Compound  Symmetry  System  Theory  Remark  Calculated band-gap energy [eV]  measured
Ni2Si  Pmmn, orthorhombic  on the lattice of Ni2Ge  HISS  -  0.00  unstrained Ni2Si (Pnma): band gap 0 eV (metallic, no gap)
Hg4SSeTe2  P-42m  -  PBE0  doubtful: the run may have ended in a false, metastable or unconverged electronic or spin state  0.68  -
Ga5PAs3Sb  Imm2  -  r2SCAN0  -  1.98  -
MgZn3O4  P3m1  +2.25% uniaxial strain along [0001]  LDA+U  -  1.89  Mg0.25Zn0.75O (alloy, wurtzite, P63mc): band gap 3.8 eV (film, 300 K, optical absorption)
CuGaC4N4  P-43m, cubic  +1.5% uniaxial strain along [111], other dimensions held  LDA  -  3.31  -
TaAu  P4/nmm, tetragonal  2 + 2 superlattice  HSE06  -  0.00  -
Ag2Cu3Zn  P4/mmm, tetragonal  -  HISS+SOC  -  0.00  -
GeSiC2  P-6m2, hexagonal  -  HSE06+D3(BJ)  -  2.29  -
SrClBr  R-3m  -  HSE06  -  5.88  -
Ag  -  -0.75% biaxial strain in the (110) plane  PBEsol  -  0.00  unstrained Ag (Fm-3m): band gap 0 eV (a metal, no gap)
In2Ga2PNAs2  Pm, monoclinic  -  AM05  -  0.00  -
TaInSe2  P-6m2, hexagonal  -  HSE06  -  0.00  -